Computed values

Task: estimate the r2SCAN+rVV10 result for Cs5BaI8 (I-4).
Answer: volume 48.7 Å³/atom

Q: What does r2SCAN+rVV10 give for Rb2CdInBr5 (Cmc21)?
A: The volume is 35.3 Å³/atom.

Experimentally, Tm2Zn17 (R-3m) has a volume of 15.91 Å³/atom (diffraction).
Task: estimate the r2SCAN result for Tm2Zn17 (R-3m).
Answer: volume 15.2 Å³/atom

Task: estimate the r2SCAN+rVV10 result for Ag5TeSe2 (I4/mmm).
Answer: volume 20.6 Å³/atom

Task: estimate the r2SCAN result for LaY2Pd2Al7 (R-3m).
Answer: volume 19.4 Å³/atom

Q: What does r2SCAN give for Hf3ZrC2S2 (P3m1)?
A: The volume is 15.0 Å³/atom.

Q: What does r2SCAN+rVV10 give for Cu7As (Pmmn)?
A: The volume is 12.5 Å³/atom.

Q: What does r2SCAN give for Mg3Au4Zn4 (Immm)?
A: The volume is 17.6 Å³/atom.

Q: What does r2SCAN+rVV10 give for C17H13F4NO (P-1)?
A: The volume is 9.2 Å³/atom.

Task: estimate the r2SCAN result for Nb2MnSi2 (P4/mbm).
Answer: volume 15.0 Å³/atom

Q: What does r2SCAN+U give for Sr3Fe2PtO9 (P-3m1)?
A: The volume is 12.0 Å³/atom.

Q: What does r2SCAN+rVV10 give for Na3Ba2EuBiSb2 (Amm2)?
A: The volume is 33.7 Å³/atom.

Task: estimate the r2SCAN result for SrY2In3 (P4/mmm).
Answer: volume 28.6 Å³/atom

Q: What does r2SCAN give for Y8CN3S3 (R-3m)?
A: The volume is 18.8 Å³/atom.

As measured, RbAsSe2 (C2/c) has a volume of 32.94 Å³/atom (diffraction).
Q: What does r2SCAN+rVV10 give for RbAsSe2 (C2/c)?
A: The volume is 32.9 Å³/atom.

Task: estimate the r2SCAN+U result for ZnMnSnO4 (P4122).
Answer: volume 12.0 Å³/atom

Task: estimate the r2SCAN result for Pd2AgAs (Cmcm).
Answer: volume 16.3 Å³/atom

Q: What does r2SCAN give for YPdGe2 (Cmcm)?
A: The volume is 19.4 Å³/atom.

Task: estimate the r2SCAN result for Pt12ZnIn3 (P4/mmm).
Answer: volume 15.8 Å³/atom

Q: What does r2SCAN give for HfTaB4 (Immm)?
A: The volume is 9.5 Å³/atom.

Task: estimate the r2SCAN+rVV10 result for CsTl2Br8 (C2/m).
Answer: volume 37.1 Å³/atom

Task: estimate the r2SCAN result for HfCr4Al (F-43m).
Answer: volume 15.3 Å³/atom

Q: What does r2SCAN give for CaRu2B2 (C2/c)?
A: The volume is 14.1 Å³/atom.

Q: What does r2SCAN+rVV10 give for Cs2RuBr2F4 (Fmmm)?
A: The volume is 23.5 Å³/atom.